Computed values

Crystal  Space group  Case  Theory  Remark  Volume per atom [Å3/atom]  experimental value
Rh₂W  Cmcm  -  r2SCAN  -  14.3  -
CNbRuTa  P6̄m2  -  optB88-vdW  -  14.0  -
AsHgP  P3m1  -  LDA  doubtful: it relaxed to a cell whose proportions differ from the given one's by over 8%  22.0  -
BaCuFeO₅Y  P4mm  -  r2SCAN  not the ground state  12.9  -
half-Heusler NiSbY  -  -  LDA  -  19.9  volume 20.96 Å³/atom (diffraction)
Cu₃TaZn₂  P4/mmm  -  MACE-MPA-0 (machine-learned potential)  -  13.6  -
Cl₂HfI₄K₂  C2/m  uniaxial strain ∥ [001]: -1.2%  PBEsol  -  35.7  -
stannite Cu2HgGeS4  I-42m  -0.75% uniaxial strain along [110]  r2SCAN  -  19.8  unstrained Cu2HgGeS4 (I-42m): volume 19.84 Å³/atom (diffraction)